Simulation summary

In3Se4 in R-3m by linear response in PBEsol → electron-phonon coupling constant 0.443
Cd2GeTe4 in I-4 by r2SCAN+rVV10 → bulk modulus B 32 GPa
strontium praseodymium copper selenide (SrPrCuSe3) in Pnma, (001) face by r2SCAN+rVV10 → surface energy γ 0.70 J/m²
silver palladium sulfide (AgPd3S4) in P42/m, (121) face by r2SCAN+rVV10 → surface energy γ 0.93 J/m²
La2SiP in Cmcm, (111) surface by r2SCAN → electron work function 2.98 eV
Ba6HfO8 in Fm-3m, (100) surface by r2SCAN → surface energy γ 0.46 J/m²
Sb3O3Se in R-3 by r2SCAN → mass density 5.86 g/cc, energy relative to the most stable decomposition products 184 meV/atom, cohesive energy 3.56 eV per atom, electronic DOS g(EF) 0.21 per eV per atom
Zr2Se2S in R-3m by r2SCAN+rVV10 → formation enthalpy -1.64 eV per atom
Zr2N2Se in P63/mmc by G0W0 with spin-orbit coupling → theoretical Eg 1.17 eV
silver antimonide (Ag3Sb) in Pmmn, (100) face by r2SCAN → surface energy γ 0.55 J/m²
Cu2CdSiSe4 in I-42m by r2SCAN → modulus of rigidity 26 GPa, Young's modulus (Y) 69 GPa
Ga2TeS2 in I41md by AMSET without the carriers' screening of phonons (r2SCAN's bands fitted to HSE06's, with spin-orbit coupling) → polar optical phonon (POP) fraction of intrinsic electron scattering at 600 K 97 %, AMSET peak σS² along the most favourable axis divided by σS² along the least favourable axis at equal n-type doping and 600 K 1.1, peak n-type thermoelectric power factor S²σ at 600 K along the most favorable axis, from AMSET 19.7 μW/(cm K²), n-type electrical conductivity from AMSET at a carrier density of 10¹⁹ cm⁻³ and T = 600 K 41 S/cm, AMSET carrier mobility at an n-type doping level of 10¹⁹ cm⁻³ and T = 600 K 26 cm² V⁻¹ s⁻¹
monoclinic ZrO2 by r2SCAN → atomic volume 11.8 Å^3/atom [measured: volume = 11.74 Å³/atom (diffraction)]
(100) HoAsO4 surface in I41/amd by r2SCAN+rVV10 → surface energy γ 0.90 J/m²
gallium aluminum antimonide (GaAl3Sb4) in P-43m by HSEsol (remark: without LO-TO splitting) → highest Γ-point phonon frequency 341 cm^-1
intermetallic Tm4PdTl in F-43m by r2SCAN → mass density 10.64 g/cc, energy relative to the most stable decomposition products -8 meV/atom, electronic DOS g(EF) 0.94 per eV per atom
alpha-quartz-type BAsO4 by r2SCAN → formation enthalpy -1.79 eV per atom
GeSiTe3 in P-1 by r2SCAN+rVV10 with the gap of HSE06, with independent particles → k (film, λ = 248 nm) 1.87, Re(ñ) of the film at 248 nm 2.70
La3SbO3 in C2/m by r2SCANh → theoretical minimum direct energy gap 1.57 eV, theoretical band gap in the presence of spin-orbit coupling 1.41 eV, mass density 6.28 g/cc, energy relative to the most stable decomposition products -12 meV/atom
MgNb2N3 in P63/mcm, species: N2 by r2SCAN → N2 release energy 5.13 eV per molecule, weight fraction released as N2 in the first step 11.1 %
GaSiO3 in P-31m by Boltzmann equation in the hybrid HSE06 → ratio of largest to smallest principal lattice thermal conductivity at 300 K from the phonon Boltzmann equation at the HSE06 level 1.65, lowest principal lattice thermal conductivity κ_lat at T = 300 K with the HSE06 hybrid functional 30.8 W/m-K, average phonon linewidth as a percentage of frequency at 300 K from a BTE calculation at the HSE06 level 0.71 %, HSE06-BTE ⟨κl⟩ at 300 K 44.09 W/m-K
Mg2HgZnSe4 in I-42m by r2SCAN → max. principal κL (300 K, BTE, r2SCAN) 2.64 W/m-K
(111) intermetallic ZrW7 surface in P4/mmm by r2SCAN+rVV10 → electron work function 4.35 eV
Zr2InC MAX phase by r2SCAN → theoretical Eg 0.00 eV